Simulation summary

Task: estimate the r²SCAN+DMFT at 600 K with a fixed double counting, paramagnetic result for Ti2FeRh2Sn2 (R3m) (double counting: fixed, bands: r2scan, kelvin: 600).
Answer: PM-state E_gap (DMFT) 0.0 eV, largest long-time local moment (z component, paramagnetic DMFT) 0.17 μ_B and largest equal-time local moment along one axis in DMFT 1.69 μ_B

Task: estimate the r²SCAN result for Y3B (Cmcm) (remark: the magnetic order is undecided).
Answer: largest local moment 0.06 μ_B, saturation magnetic polarisation Js 0.03 T and spin polarization ratio at the Fermi energy (absolute value) 1 %

Q: What does r²SCAN+rVV10 give for ScIrS3 (P2/c)?
A: The magnetic moment per atom is 0.00 μB per atom.

Task: estimate the r²SCANh result for Lu2MgTaO5N (Pc).
Answer: calculated E_gap 4.93 eV

Q: What does r²SCAN give for Rh4SbTe3 (Pm)?
A: The magnetic moment per atom is 0.00 μB per atom.

Task: estimate the r²SCAN result for yttrium cyanamide (Y2(CN2)3) (C2/m).
Answer: bulk elastic modulus 109 GPa

Task: estimate the r²SCAN result for ScPtZn2 (P4/mmm).
Answer: average volume per atom 16.0 Å³/atom

Q: What does r²SCAN give for CoSc2VN4 (P21/c)?
A: The largest local moment is 1.22 μ_B, the saturation magnetic polarisation Js is 0.00 T, the spin polarization ratio at the Fermi energy (absolute value) is 0.00 % and the ferromagnetic stabilization energy relative to the lowest competing magnetic order is -11 meV per magnetic atom.

Q: What does r²SCAN give for Mn4AlSnGe (P4mm) (remark: the magnetic order is undecided)?
A: The magnetic moment per atom is 0.58 μB per atom.

Task: estimate the r²SCAN+rVV10 result for a GaSnSb(10-10) slab (P63/mmc).
Answer: electron work function 4.58 eV

Q: What does r²SCAN+rVV10 give for CdTh5Se4 (C2/m)?
A: The modulus of elasticity in shear is 30 GPa and the Young's modulus E is 81 GPa.

Task: estimate the DD-r²SCANH result for aluminium trifluoride (AlF3) (P41212).
Answer: calculated E_gap 13.15 eV
When AlF3 (R-3c) is measured, the band gap is 11.0 eV (approximate value).

Q: What does r²SCAN give for Na2Mg3Pb2 (P-42c)?
A: The formation energy from the elements is -0.21 eV atom⁻¹.

Task: estimate the PET-MAD, harmonic, on a structure that the potential relaxed and DFT didn't result for BaPdAl2O5 (Cmcm).
Answer: lowest zone-center optical phonon frequency (MLIP, imaginary shown as negative) 47 cm-1, MLIP highest zone-center phonon frequency without the non-analytical correction 855 cm-1, lowest phonon frequency at cell-doubling wavevectors from a machine-learning potential (negative if imaginary) 28 cm-1, wavenumber of the largest imaginary mode from a machine-learned force field (written as negative, 0 if absent) 0 cm-1, upper limit of the phonon spectrum predicted by an ML potential 864 cm-1 and MLIP-predicted mean phonon wavenumber 391 cm-1

Task: estimate the r²SCAN+U result for TiV2O4 (P63mc).
Answer: largest local moment 2.19 μ_B, saturation magnetic polarisation Js 0.00 T and ferromagnetic stabilization energy relative to the lowest competing magnetic order -136 meV per magnetic atom

Task: estimate the r²SCAN+rVV10 result for PdGa2O5 (C2/m).
Answer: calculated density 5.77 g/cm³, energy above the convex hull of competing phases 27 meV/atom and E_coh per atom 4.60 eV atom⁻¹

Task: estimate the r²SCAN result for CuIrO2 (C2/m).
Answer: magnetic moment per atom 0.03 μB per atom

Q: What does r²SCAN+U give for Mo2O(PO4) (I41/amd)?
A: The modulus of elasticity in shear is 68 GPa and the Young's modulus E is 179 GPa.

Q: What does r²SCAN give for OsNbO4 (Pnc2)?
A: The ferromagnetic stabilization energy relative to the lowest competing magnetic order is -34 meV per magnetic atom.

Q: What does r²SCAN give for pyrochlore scandium pyrosilicate?
A: The average volume per atom is 9.1 Å³/atom.
Experiment gives Sc2Si2O7 (C2/m) a volume of 11.47 Å³/atom (diffraction).

Q: What does r²SCAN give for Al3B (R-3m)?
A: The average volume per atom is 15.1 Å³/atom.

Q: What does r²SCAN give for PrScSiO5 (P-1)?
A: The calculated density is 4.78 g/cm³.

Q: What does r²SCAN give for Mn3Pb (Cmcm)?
A: The largest local moment is 4.04 μ_B, the saturation magnetic polarisation Js is 0.66 T, the spin polarization ratio at the Fermi energy (absolute value) is 8 % and the ferromagnetic stabilization energy relative to the lowest competing magnetic order is -35 meV per magnetic atom.

Q: What does r²SCAN give for Na2AgO2 (Immm)?
A: The magnetic moment per atom is 0.00 μB per atom.

Q: What does r²SCAN give for La4CoC3 (Pm-3m)?
A: The bulk elastic modulus is 82 GPa.

Q: What does r²SCAN+rVV10 give for Ba4Ti3V(BO3)8 (R-3c) (remark: the magnetic order is undecided)?
A: The magnetic moment per atom is 0.03 μB per atom.

Q: What does r²SCAN give for La8Fe4Ti4As3N12S (P4mm)?
A: The largest local moment is 2.91 μ_B, the saturation magnetic polarisation Js is 0.00 T, the spin polarization ratio at the Fermi energy (absolute value) is 0.00 % and the ferromagnetic stabilization energy relative to the lowest competing magnetic order is -184 meV per magnetic atom.

Task: estimate the r²SCAN+U+rVV10 result for Ni2PdSnO5 (C2/c).
Answer: average volume per atom 10.8 Å³/atom

Task: estimate the a test of r²SCAN+rVV10's magnetic order (no splitting calculated) result for Bi2FeMoO7 (P41) (remark: not an altermagnet).
Answer: mean AM spin splitting at the HSE06 level 0.000 eV

Q: What does r²SCAN+rVV10 give for Cu5InSe4 (P63/mmc)?
A: The average volume per atom is 19.4 Å³/atom.

Task: estimate the r²SCAN result for CaSiO3 (C2/c).
Answer: bulk elastic modulus 80 GPa
Measurements on CaSiO3 (C2/c) find a bulk modulus of 86 GPa (single crystal, single-crystal X-ray diffraction in a diamond-anvil cell to 9.94 GPa).

Q: What does r²SCAN give for a (110)-oriented surface of gallium sesquitelluride (Ga2Te3) (Imm2)?
A: The surface energy σ is 0.28 J/m^2.